CuIr (space group P4/mmm) by PBEsol → ΔEf 0.29 eV per atom
LaIn3 (space group Pm-3m) by rev-vdW-DF2 → lowest zone-centre optic mode frequency (negative when imaginary) 70.98 cm⁻¹
BN (space group F-43m), -3% biaxial strain in the (001) plane by PBEsol (remark: without LO-TO splitting) → maximum zone-center phonon frequency (no LO-TO splitting) 1113 cm⁻¹; vs lab value: unstrained BN (zinc blende (cubic), F-43m): highest zone-centre phonon 1056 cm⁻¹ (Raman scattering)
Rh, at 10 GPa by PBEsol → volume per atom 13.1 Å³/atom; vs lab value: Rh (Fm-3m) at ambient pressure: volume 13.75 Å³/atom (diffraction)